[HSE] ordered Mo₀.₅W₀.₅V₂ (F4̄3m, #216) (remark: without LO-TO splitting): top optical phonon = 462 cm-1
[r²SCAN] CdCo₃O₄ (P4̄m2, #115) (remark: not the ground state; without LO-TO splitting): top optical phonon = 482 cm-1
[vdW-DF] Au₃In (Pm3̄m, #221) (remark: without LO-TO splitting): top optical phonon = 129 cm-1
[GGA-PBEsol] HfZr3V4N4 (I4mm) (remark: without LO-TO splitting): top optical phonon = 560 cm-1
[HSE] MgW₂Si₂ (P4/mbm, #127) (remark: without LO-TO splitting): top optical phonon = 550 cm-1
[GGA-PBEsol] ordered Mg₀.₅Hg₀.₅Te (P4̄m2, #115) (remark: without LO-TO splitting): top optical phonon = 249 cm-1
[r²SCAN] YCoAl2 (Cmcm) (remark: without LO-TO splitting): top optical phonon = 354 cm-1
[GGA-PBEsol] Na₂TaBiO₆ (R3, #146), (101̄0) in-plane biaxial strain of -1.6% (remark: without LO-TO splitting): top optical phonon = 821 cm-1
[GGA-PBEsol] cobalt triantimonide skutterudite (remark: without LO-TO splitting): top optical phonon = 275 cm-1; vs expt.: highest zone-centre phonon = 275 cm⁻¹ (infrared reflectivity)
[PET-OMAD-S (machine-learned potential)] TiTaW₄ (Cmmm, #65) (remark: without LO-TO splitting): top optical phonon = 249 cm-1
[r²SCAN] Ga3B2P3Sb2 (R3m), +1% biaxial strain in the (0001) plane (remark: without LO-TO splitting): top optical phonon = 675 cm-1
[GGA-PBEsol] Ta₂Pt₃ (I4/mmm, #139) (remark: without LO-TO splitting): top optical phonon = 176 cm-1
[r²SCAN] germanium (Ge), at 2 GPa (remark: without LO-TO splitting): top optical phonon = 304 cm-1; vs expt.: Ge (Fd-3m) at ambient pressure: highest zone-centre phonon = 301 cm⁻¹ (Raman spectroscopy)
[r²SCAN] MgSc₂SiO₆ (R3, #146) (remark: without LO-TO splitting): top optical phonon = 726 cm-1
[HSE] ScRh₂Cu (P4/mmm, #123) (remark: without LO-TO splitting): top optical phonon = 239 cm-1
[Stillinger-Weber (force field)] ordered CdS₀.₂₅Se₀.₇₅ (R3m, #160) (remark: without LO-TO splitting): top optical phonon = 359 cm-1